Simulation summary

crystal, symmetry, method, calculated band gap [eV], measured
Rh, Fm-3m, revPBE, 0.00, "band gap 0 eV (a metal, no gap)"